| Formula | Space group | Case | Method | Remark | Result | measured |
|---|---|---|---|---|---|---|
| ordered Hf0.25Zr0.5Ti0.25Si | Pm, monoclinic | +2% biaxial strain parallel to (001) | DFT (PBE) | - | average DOS within approximately ±0.2 eV of the Fermi level 0.285 states/eV per atom; strain energy Es 10.65 meV per atom; average in-plane stress (σxx + σyy)/2 (tensile > 0) 5.018 GPa | - |
| scandium tantalate | Cmmm, orthorhombic | -3% biaxial strain parallel to (100) | DFT (PBEsol) | - | longest center-to-vertex distance in the Ta coordination polyhedron 1.975 Å; lattice strain Δd/d0 of the (100) planes 1.115 % | - |
| AlSiGeTaO8 | I-4m2 | +0.5% biaxial strain in the (001) plane | DFT-LDA | doubtful | hole conductivity effective mass (directional harmonic mean) 1.404 m_e | - |
| CdHgSTe | R3m | - | DFT (PBE) | - | lowest zone-centre optic mode frequency (negative when imaginary) 22.90 cm^-1 | - |
| CuAlC2O6 | R-3 | - | DFT (PBE) | - | formation enthalpy -1.6 eV/atom | - |
| ordered Ge0.5Si0.5O2 | Cmmm, orthorhombic | - | DFT (PBE) | - | a 6.126 Å; b 6.202 Å; c 2.801 Å; theoretical density 5.141 g/cm³; ⟨dNN⟩ 1.823 Å; shortest Si nearest-neighbour distance 1.809 Å | - |
| Heusler TiFe2Sn | Fm-3m | +1.12% shear strain between [001] and [110] | DFT-LDA | - | strain energy Es 0.606 meV per atom; shearing stress 1.345 GPa | - |
| GaScN2 | P3m1 | on the lattice of GaAlN2 | r2SCAN meta-GGA | - | ⟨dNN⟩ 1.886 Å; average distance from the Sc site to its 4 nearest neighbors 1.963 Å | - |
| Mg2HgSeTe2 | P3m1 | - | PBE+D3(BJ) | - | calculated band gap Eg 0.7 eV | - |
| Ag2PbAsI | P3m1, trigonal | -0.75% biaxial strain parallel to (0001) | DFT (PBEsol) | without LO-TO splitting | highest phonon wavenumber at q = 0 (without LO–TO splitting) 193 cm^-1 | - |
| CuIn | P3m1 | - | DFT (PBE) | - | a 3.174 Å; c 8.749 Å; theoretical density 7.759 g/cm³; ⟨dNN⟩ 2.642 Å; shortest interatomic distance involving Cu 2.497 Å | - |
| FeOCl-type zirconium nitride chloride | - | - | PBE0@PBE | - | calculated direct gap Eg,dir 3.789 eV | ZrNCl (R-3m): smallest direct gap = 3.4 eV (at an unstated temperature, by optical absorption) |
| Hf2WTi2C5 | R3m, rhombohedral | ε_[1-100] = +0.75%, uniaxial | DFT (PBEsol) | - | a 3.148 Å; c 38.30 Å; theoretical density 10.60 g/cm³; ⟨dNN⟩ 2.196 Å; shortest W nearest-neighbour distance 2.178 Å; longest center-to-vertex distance in the W coordination polyhedron 2.196 Å | - |
| LiScS2 | R-3m, rhombohedral | biaxially strained by -3% in the (0001) plane, cell otherwise fixed | PET-OMAD-S+D3(BJ) (machine-learned potential) | - | strain energy Es 17.28 meV per atom; average in-plane stress (σxx + σyy)/2 (tensile > 0) -5.997 GPa | - |
| palladium | - | - | AM05 | - | average DOS within approximately ±0.2 eV of the Fermi level 2.116 states/eV per atom; avg. Fermi velocity vF 2.961 10⁵ m/s; GH 53.87 GPa; E_Hill 148.4 GPa; C11 244.7 GPa; C12 181.2 GPa | shear modulus = 48 GPa (fcc, 293 K), Young's modulus = 112 GPa (in tension), C11 = 234.1 GPa (0 K, low-temperature limit), C12 = 176 GPa (fcc, 298 K) |
| MnCuCoNi5 | Pmmm | - | DFT (PBEsol) | - | formation enthalpy 0.0 eV/atom | - |